When an ultrathin sheet of ordered PtSe0.25S0.75Te is calculated with HSE06@PBE (remark: doubtful), the valence band maximum below the vacuum level is 6.3 eV.

When the (11-20) surface of Ge3Si [R3m] (9.9 Å film, hydrogen-capped) is calculated with r²SCAN, the valence band maximum below the vacuum level is 4.5 eV.

We ran GGA-PBEsol on the (100) surface of LaSiGeTaO8 [I-4m2] (3.5 Å film) and found that its valence band maximum below the vacuum level is 6.7 eV.

When a (11-20) slab of Pb1 Se2 Sn1 [R-3m] (slab thickness = 4.3 Å) is calculated with GGA-PBE, the valence band maximum below the vacuum level is 4.7 eV.

We ran HSE06@PBE on an ultrathin sheet of 4H-cadmium(II) iodide [P63mc] (3L) and found that its valence band maximum below the vacuum level is 6.8 eV.

We ran PBE0@PBE on an ultrathin sheet of Br2 Ge1 La2 [R-3m] (3L) and found that its valence band maximum below the vacuum level is 5.1 eV.

We ran GGA-PBE on a sheet of WS2 and found that its valence band maximum below the vacuum level is 5.7 eV.

When an ultrathin sheet of Al6 S2 Se3 Te1 is calculated with HSE06+D3(BJ) (remark: doubtful), the valence band maximum below the vacuum level is 6.4 eV.

When a (11-20) slab of CuPt-ordered In0.5Al0.5P (slab thickness = 4.0 Å) is calculated with PBE0@PBE, the valence band maximum below the vacuum level is 6.5 eV.

We ran GGA-PBE on a (110) slab of γ-cuprous chloride (slab thickness = 16.9 Å) and found that its valence band maximum below the vacuum level is 5.4 eV.

We ran GGA-PBEsol on a (100) slab of ordered Ga0.8Al0.2As [Imm2] (slab thickness = 4.0 Å) and found that its valence band maximum below the vacuum level is 5.3 eV.

When the (010) surface of SnGeSb2Te5 [Cm] (6.2 Å film) is calculated with GGA-PBE, the valence band maximum below the vacuum level is 4.5 eV.

We ran DFT-LDA on a (11-20) slab of C1 Ge1 Si2 [P3m1] (slab thickness = 3.5 Å) and found that its valence band maximum below the vacuum level is 5.0 eV.

We ran GGA-PBEsol on an ultrathin sheet of Br4 Cr4 O3 S1 (remark: doubtful) and found that its valence band maximum below the vacuum level is 5.5 eV.

We ran GGA-PBEsol on a (100) slab of lead(IV) sulfide [I4/mcm] (slab thickness = 12.1 Å) and found that its valence band maximum below the vacuum level is 4.7 eV.

We ran GGA-PBE on the (11-20) surface of Al5P3Sb2 [R3m] (6.1 Å film) and found that its valence band maximum below the vacuum level is 5.1 eV.

We ran r²SCAN on a (110) slab of tetragonal germanium(IV) sulfide [I-42d] (slab thickness = 9.8 Å) and found that its valence band maximum below the vacuum level is 6.9 eV.

When a (11-20) slab of ordered Cd0.4Zn0.6S0.6Se0.4 [R3m] (slab thickness = 8.0 Å) is calculated with revTPSS, the valence band maximum below the vacuum level is 6.0 eV.

We ran GGA-PBEsol on an ultrathin sheet of ordered Sb2Se0.5Te2.5 and found that its valence band maximum below the vacuum level is 4.9 eV.

When a (0001) slab of low quartz (silicon dioxide) (slab thickness = 9.1 Å) is calculated with r²SCAN, the valence band maximum below the vacuum level is 8.7 eV. Experimentally, SiO2 (amorphous) has an ionisation energy of 9.4 eV.

We ran DFT-LDA on a (10-10) slab of zinc(II) oxide (slab thickness = 5.7 Å) and found that its valence band maximum below the vacuum level is 6.3 eV. As measured, the (10-10) surface of ZnO (P63mc) has an ionisation energy of 8 eV ((10-10) face).

We ran PW91 on a (110)-oriented slab of indium(III) phosphide (≈8-Å-thick layer) and found that its valence band maximum below the vacuum level is 5.3 eV.

We ran r2SCAN+D3(BJ)-ATM on a (11-20) slab of calcium nitride chloride [R-3m] (slab thickness = 10.9 Å) and found that its valence band maximum below the vacuum level is 3.0 eV.

We ran GGA-PBEsol on a (010) slab of Bi1 K2 Sb1 Te4 [C2/m] (slab thickness = 6.7 Å) and found that its valence band maximum below the vacuum level is 4.2 eV.